{"compound": "Na₂RuO₄", "space_group": "Fd-3m, cubic", "method": "r²SCAN", "ΔHf [eV per atom]": -1.4}
{"compound": "KEuGeS₄", "space_group": "P2₁, monoclinic", "method": "r²SCAN+rVV10", "volume [Å^3/atom]": 26, "experiment": "volume 25.33 Å³/atom (167 K, diffraction)"}
{"compound": "AgBeSiP₅", "space_group": "I-4, tetragonal", "method": "HSEsol", "calculated Eg [eV]": 0.7}
{"compound": "potassium ozonide", "space_group": "I4/mcm, tetragonal", "system": "compare: mixture", "method": "GGA-PBE", "volume per atom (PBE) [Å^3/atom]": 17.71, "GGA-PBE formation energy E_form [eV per atom]": -0.639, "largest local magnetic moment in PBE [Bohr magnetons]": 0.28, "experiment": "volume 16.64 Å³/atom (253 K, diffraction), formation enthalpy -62.2 kcal/mol (298 K)"}
{"compound": "Ag₂Ta₄O₁₁", "space_group": "Cm, monoclinic", "method": "r²SCAN", "calculated Eg^dir [eV]": 2.62, "experiment": "Ag2Ta4O11 (R-3c): band gap 3.9 eV (powder)"}
{"compound": "Sc₃Pt₃Sn₂", "space_group": "P6₃/mcm, hexagonal", "method": "r²SCAN", "volume [Å^3/atom]": 20}
{"compound": "cobalt(II) sulfide", "space_group": "F-43m, cubic", "method": "r²SCAN linear response", "linear-response magnon bandwidth W [meV]": 122, "Curie-Weiss temperature from linear response [K]": -759, "spin-wave velocity vsw from linear-response theory [km/s]": 43.4, "mean-field Néel temperature T_N from linear-response theory [K]": 235, "experiment": "CoS (P63/mmc): Curie-Weiss temperature -645 K"}
{"compound": "Y₃Ga₈", "space_group": "P6/mmm, hexagonal", "system": "non-spin-polarized", "method": "r²SCAN", "ΔHf [eV per atom]": -0.5}
{"compound": "iodine pentoxide", "space_group": "Cc, monoclinic", "method": "HSE", "calculated Eg [eV]": 3.8}
{"compound": "Th₃Se₄", "space_group": "I-43d, cubic", "method": "r²SCAN", "mass per unit volume [g/cm3]": 9.63, "cohesion energy [eV per atom]": 5.78, "electronic DOS g(EF) [per eV per atom]": 0.734}
{"compound": "LiNbN2", "space_group": "R-3m", "method": "a learned potential, on a structure that the potential relaxed and DFT didn't", "V_MLIP (MLIP-relaxed geometry, not DFT-relaxed) [Å^3/atom]": 10.25, "ΔEf with both energy and relaxation from an ML potential instead of DFT [eV per atom]": -0.971, "MLP-predicted formation energy with respect to competing phases for a structure relaxed by the MLP only, without DFT [meV atom⁻¹]": 32}
{"compound": "B2 cesium bromide", "method": "r²SCAN+rVV10", "bulk modulus (K) [GPa]": 18, "modulus of rigidity (G) [GPa]": 11, "elastic modulus (E) [GPa]": 28, "experiment": "bulk modulus 15.5 GPa (CsCl type), shear modulus 9 GPa (polycrystal, 260 K, Hill average computed from single-crystal elastic constants), Young's modulus 22.4 GPa (polycrystal, 293 K, Hill average computed from single-crystal elastic constants)"}
{"compound": "Mg₂InSbN₄", "space_group": "Pmn2₁, orthorhombic", "method": "HSE", "calculated Eg^dir [eV]": 2.24}
{"compound": "FeVO4", "space_group": "Cmcm", "method": "r²SCAN+U+rVV10", "maximum on-site magnetic moment [Bohr magnetons]": 3.99, "spontaneous magnetization [T]": 0.00, "energetic preference for ferromagnetism over the lowest-lying alternative ordering [meV per magnetic atom]": -23, "experiment": "FeVO4 (P-1): ordered moment 4.51 μB (for Fe, the largest of three sites, along the ellipse's major axis, at 2 K, by neutron diffraction)"}
{"compound": "AgCr₂Se₃Br", "space_group": "Ima2, orthorhombic", "method": "r²SCAN", "ΔHf [eV per atom]": -0.7}
{"compound": "Mg(BF4)(HF2)", "space_group": "Cmme", "system": "orbitals: B F H Mg", "method": "r²SCAN+rVV10", "proportion of magnesium s states at the top of the valence band of a free-standing single layer [%]": 0.0, "B s-orbital character of the CBM in the freestanding monolayer [%]": 2, "B p contribution to the monolayer conduction band minimum [%]": 1, "F s-orbital character of the CBM in the freestanding monolayer [%]": 18, "F p contribution to the monolayer conduction band minimum [%]": 3, "H s-orbital character of the CBM in the freestanding monolayer [%]": 17}